Simulation summary

Calculations on ordered Sc0.5Ga0.5N (P3m1) with SevenNet-l3i5 (machine-learned potential) yield a cell volume per atom of 13.2 Å^3/atom.
Calculations on In2O8PV (Amm2) (+1.2% biaxial strain in the (001) plane) with r2SCAN meta-GGA yield a cell volume per atom of 13.0 Å^3/atom.
With r2SCAN meta-GGA, we obtain for Ca3Au8 (Im-3m) (at 6 GPa) a cell volume per atom of 20.8 Å^3/atom.
Calculations on ordered InGa0.5Al0.5O3 (P-6m2) (-3% biaxial strain in the (0001) plane) with DFT (PBE) yield a cell volume per atom of 11.2 Å^3/atom.
Calculations on TiSiO4 (F-43m) with DFT (PBEsol) yield a cell volume per atom of 20.5 Å^3/atom.
Calculations on TiWN2 (R-3m) (at 8 GPa) with PET-OMAD-S (machine-learned potential) yield a cell volume per atom of 9.4 Å^3/atom.
Calculations on Ruddlesden-Popper Fe2O6Sr3 (I4/mmm) (-2.4% biaxial strain in the (110) plane) with rigid-ion Morse (force field) yield a cell volume per atom of 13.4 Å^3/atom.
Calculations on ordered AsSbSe0.5Te2.5 (Cm) with PET-OMAD-S (machine-learned potential) yield a cell volume per atom of 28.3 Å^3/atom.
Calculations on N3NbTa2 (P-6) (+2% biaxial strain in the (10-10) plane) with PET-MAD-S 1.6 (machine-learned potential) yield a cell volume per atom of 11.8 Å^3/atom.
Calculations on ReCuZnAl (P4mm) (at 8 GPa) with DFT (PBE) yield a cell volume per atom of 13.3 Å^3/atom.
Calculations on K6S4Zn (P6_3mc) (-0.75% uniaxial strain along [11-20]) with DFT (PBEsol) yield a cell volume per atom of 28.0 Å^3/atom.
Calculations on Ge2BiScS5 (P3m1) with rev-vdW-DF2 yield a cell volume per atom of 21.9 Å^3/atom.
Calculations on CoFeNi4Pt2 (Pmmm) with DFT-LDA yield a cell volume per atom of 11.5 Å^3/atom.
Calculations on HfS4V (C2/m) (no spin) with DFT-LDA yield a cell volume per atom of 17.9 Å^3/atom.
Calculations on ordered Ta0.5Nb0.5O2 (Cmmm) (at 20 GPa) with MACE-MPA-0 (machine-learned potential) yield a cell volume per atom of 11.3 Å^3/atom.
When Ir2P (Fm-3m) is measured, the volume is 14.19 Å³/atom (diffraction). With r2SCAN meta-GGA, we obtain for Ir2P (diiridium phosphide) (Fm-3m) a cell volume per atom of 14.3 Å^3/atom.
With DFT (PBE), we obtain for ordered Ta0.5Nb0.5N (Imm2) (Imm2 order with 58% unlike pairs) a cell volume per atom of 10.9 Å^3/atom.
Experimentally, RuTi (Pm-3m) has a volume of 14.42 Å³/atom (diffraction). With DFT (PBE), we obtain for B2 RuTi (Pm-3m) a cell volume per atom of 14.6 Å^3/atom.
With SCAN, we obtain for V2PtNiSi2 (R3m) a cell volume per atom of 14.6 Å^3/atom.
With DFT (PBEsol), we obtain for MoSi6W2 (C222) (-3% biaxial strain in the (010) plane) a cell volume per atom of 12.7 Å^3/atom.
Calculations on W2S3Te (Imm2) with PBE+D3(BJ) yield a cell volume per atom of 19.3 Å^3/atom.
With SevenNet-l3i5 (machine-learned potential), we obtain for Al3InN4 (I4/mmm) (+2.4% uniaxial strain along [001]) a cell volume per atom of 9.8 Å^3/atom.
When HgTe (F-43m) is measured, the volume is 33.50 Å³/atom (diffraction). Calculations on wurtzite mercury telluride (started as wurtzite) with DFT (PBEsol) yield a cell volume per atom of 34.6 Å^3/atom.
With DFT-LDA, we obtain for SnSi2O6 (C2) (at 16 GPa) a cell volume per atom of 9.8 Å^3/atom.